Calculated properties

GGA-PBEsol gives NaH$_2$As$_3$O$_9$ (P$\bar{1}$) a lattice constant a of 7.248 Å, a lattice constant b of 7.563 Å and a lattice constant c of 7.947 Å. As measured, it has a = 7.167, b = 7.575, c = 7.85 Å (diffraction structure determination, on the paper's own axes).